Simulation summary

orthorhombic La3Au4Ge4 (lanthanum gold germanide) [Immm] by DFT-PBEsol → cell volume per atom 22.0 Å³ per atom
monoclinic LaAsTe [P2_1/m], no spin by DFT (r2SCAN) → cell volume per atom 29.2 Å³ per atom; vs observed: LaAsTe (Pnma): volume = 28.05 Å³/atom (153 K, diffraction)
rhombohedral Tb-Ni-Cu-Sn compound TbNi3CuSn [R3m] by DFT (r2SCAN) → cell volume per atom 14.6 Å³ per atom
orthorhombic Tm-Cu-Ga compound Tm3Cu4Ga4 [Immm] by DFT (r2SCAN) → cell volume per atom 17.2 Å³ per atom